Computed values

dimorphite (As4S3), +0.5% biaxial strain in the (001) plane
functional: SCAN
calculated smallest direct gap: 2.333 eV

monoclinic LiCdCl3 [C2/m, #12]
functional: r2SCAN+D3(BJ)
calculated smallest direct gap: 3.995 eV

Sr4PBiS [I4mm], at 2 GPa
functional: HSEsol
calculated smallest direct gap: 1.119 eV

monoclinic BiSbSe3 [Cc, #9]
functional: HSE06
calculated smallest direct gap: 1.191 eV

trigonal SnCdSe2 [P3m1, #156], on the lattice of PbCdSe2
functional: r²SCAN
calculated smallest direct gap: 1.061 eV

monoclinic C7H8N4Te [P2_1, #4]
functional: HISS
calculated smallest direct gap: 2.698 eV

orthorhombic LiGeNO [Pmmn, #59]
functional: HSE06
calculated smallest direct gap: 3.346 eV

trigonal LaLuO3 [P3m1, #156]
functional: HSE06@PBE
calculated smallest direct gap: 6.095 eV
experimental value: LaLuO3 (Pnma): optical gap = 5.6 eV (at an unstated temperature, on a single crystal)

rhombohedral BaSrZr2O6 [R3m, #160]
functional: HISS+SOC
calculated smallest direct gap: 5.677 eV

trigonal BaTiAs2O8 [P-3, #147], +4.5% biaxial strain in the (0001) plane, other dimensions held
functional: HSE06
calculated smallest direct gap: 4.412 eV
energy relative to the unstrained cell: 13.71 meV/atom
mean in-plane stress, positive in tension: 3.472 GPa

orthorhombic Cs2Na2HfSe4 [C222, #21]
functional: PBE0
calculated smallest direct gap: 4.298 eV

cubic Kr [Im-3m, #229], at 3 GPa
functional: MGGAC
calculated smallest direct gap: 9.492 eV
experimental value: Kr (solid, Fm-3m) at ambient pressure: band gap = 11.61 eV